First-principles data

Crystal  Symmetry  Case  Theory  Volume [Å³ per atom]  observed
Al2GaN3  I4/mmm  -  MACE-MPA-0 (machine-learned potential)  9  -
half-Heusler titanium cobalt antimonide  -  biaxially strained by +1.2% in the (001) plane  WC  17  -
Be4TeS3  P-43m  -  rSCAN  16  -
Nb  Im-3m  at 12 GPa  GFN1-xTB (tight binding)  17  Nb (Im-3m) at ambient pressure: volume 18.07 Å³/atom (diffraction)
Al2AsP  P-4m2  -  GFN1-xTB (tight binding)  21  -
LiCu2Ge  Fm-3m  -  PET-OMAD-S (machine-learned potential)  12  volume 12.78 Å³/atom (diffraction)
NiB (nickel monoboride)  Cmcm  -  LDA  8  volume 8.02 Å³/atom (diffraction)
rock salt lead selenide  -  uniaxial strain ε = -1% along [001]  GGA-PBEsol  28  unstrained PbSe (Fm-3m): volume 28.45 Å³/atom (120 K, diffraction)
B3N2As  I-4m2  uniaxial strain ε = -3% along [100]  GGA-PBEsol  8  -
rock salt potassium hydride  -  -  GGA-PBEsol  22  volume 23.15 Å³/atom (diffraction)
HfN (hafnium nitride)  P6_3/mmc  -  PET-OMat-S (machine-learned potential)  12  HfN (Fm-3m): volume 11.53 Å³/atom (diffraction)
calcite-type zinc carbonate  -  -  PBE+D3(BJ)  10  volume 9.39 Å³/atom (diffraction)
diamond (carbon)  -  biaxially strained by -1% in the (001) plane  GGA-PBEsol  6  unstrained C (Fd-3m): volume 5.67 Å³/atom (303 K, diffraction)
alpha-tin  Fd-3m  -  r²SCAN  35  volume 34.19 Å³/atom (diffraction)
NiCuAl2  P4/mmm  -  PET-OMat-S (machine-learned potential)  13  -
SiGe  P-3m1  -  GFN1-xTB (tight binding)  23  -
GaSb (gallium antimonide)  -  uniaxial strain ε = -2% along [001]  PET-MAD-S 1.6 (machine-learned potential)  29  -
MoRuSi  F-43m  -  rev-vdW-DF2  16  -
wurtzite zinc sulphide  P6_3mc  biaxially strained by -2% in the (0001) plane  CHGNet 0.3.0 (machine-learned potential)  20  unstrained ZnS (P63mc): volume 19.81 Å³/atom (diffraction)
BN  F-43m  -2.4% uniaxial strain along [110]  LDA  6  unstrained BN (F-43m): volume 5.91 Å³/atom (diffraction)
SrAlSiH  P3m1  biaxially strained by -1.5% in the (0001) plane  GGA-PBEsol  18  -
rutile germania  P4_2/mnm  biaxially strained by -0.5% in the (001) plane  PET-OMAD-S (machine-learned potential)  9  unstrained GeO2 (P42/mnm): volume 9.22 Å³/atom (diffraction)
Mg3ZnO4  P4/mmm  biaxially strained by -2.4% in the (001) plane  PET-MAD-S 1.6 (machine-learned potential)  9  -
AlB2N2P  P3m1  biaxially strained by -3% in the (0001) plane  GGA-PBEsol  9  -
In2AlPAs2  I-4m2  -  r2SCAN+D3(BJ)  25  -
Al2PSb  P3m1  biaxially strained by -1.5% in the (0001) plane  PET-OMat-S (machine-learned potential)  25  -
magnesium aluminate spinel  -  -  rigid-ion Morse (force field)  9  volume 9.45 Å³/atom (diffraction)
Mo2N (dimolybdenum nitride)  P4_2/mnm  -  r²SCAN  12  Mo2N (I41/amd): volume 11.76 Å³/atom (diffraction)
Mg3ZnSe4  P-43m  -  PET-OMAD-S (machine-learned potential)  25  -
B1 hafnium carbide  -  uniaxial strain ε = +1.5% along [001]  GGA-PBEsol  12  -
B3 aluminum phosphide  -  -  LDA  20  -
MgZn3Se4  I-42m  -  GGA-PBEsol  23  -